Computed values

BaAu3Ga (I4mm) by r2SCAN -> calculated band gap 0.0 eV
t-zirconia, [001], [110] shear strain component = +1.5% by PET-OMat-S (machine-learned potential) -> energy relative to the unstrained cell 0.168 meV/atom, shear stress 0.293 GPa
Pt2Al (Pnma), +2.4% biaxial strain in the (010) plane by r2SCAN (remark: doubtful) -> energy relative to the unstrained cell 13.30 meV/atom
CsRbLa2O4 (P-6m2) by r2SCAN -> volume 20 Å³ per atom
ScNiBi2 (No. 129), under an applied pressure of 1 GPa by r2SCAN -> lattice constant a 4.441 Å, lattice constant c 8.933 Å, density 9.831 g/cm³, mean distance to the nearest neighbour 2.838 Å, shortest distance from Ni to its first shell of neighbours 2.623 Å, longest distance from Ni to its first shell of neighbours 3.141 Å
LaRhAuGa2 (No. 129) by rVV10 -> energy of formation -0.7 eV per atom
ZrSiO4 (I41/amd) by PBEsol -> shear modulus (Hill average) 101.6 GPa, Young's modulus (Hill average) 264.3 GPa, elastic constant C11 406.2 GPa, elastic constant C12 68.08 GPa, elastic constant C13 149.7 GPa [experiment: shear modulus = 108.92 GPa (zircon, single crystal, 298 K, Hill average from single-crystal elastic constants, ultrasonic pulse), Young's modulus = 165 GPa (zircon, ceramic, 298 K), C11 = 424.3 GPa (zircon, single crystal, 298 K, nonmetamict), C12 = 70.3 GPa (ultrasonic pulse superposition and phase comparison), C13 = 149.5 GPa (zircon, single crystal)]
Ga2Al4Sb3As3 (No. 8) by MACE-MPA-0 (machine-learned potential) (remark: without LO-TO splitting) -> top optical phonon 325 cm⁻¹
In7P4As3 (No. 160), 29% unlike-species pairs, R3m ordering by r2SCAN -> mean electron mass 0.04 electron masses
AlB4N5 (No. 119), biaxial ε_∥ = -0.5%, (100) plane by LDA -> hole mass (harmonic mean over directions) 0.995 m_e
Sc3YN2 (P63/mmc) by PET-MAD-S 1.6 (machine-learned potential) -> volume 17 Å³ per atom
Li4SrCS (P-6m2) by r2SCAN (remark: doubtful) -> lattice constant c 6.944 Å
Mg2HgBN3 (I4/mmm) by PET-OMAD-S (machine-learned potential) -> lowest optical phonon at the zone centre (negative if imaginary) 52.46 cm⁻¹
AuSbS2 (No. 62), under an applied pressure of 3 GPa by evGW@r2SCAN -> onset of strong absorption (10 per μm) 1.972 eV, reflectance at 589 nm 44.30 %, refractive index at 589 nm 4.839, extinction coefficient at 589 nm 0.811, refractive index at 193 nm 1.922, extinction coefficient at 193 nm 2.028
BaGa2P2O7 (R32) by PBEsol (remark: doubtful: the cell's symmetry or starting geometry may have kept it from a lower structure) -> calculated smallest direct gap 3.359 eV
RhNiCu3Al5 (No. 99) by LDA -> density of states within about 0.2 eV of the Fermi level 0.314 states/eV per atom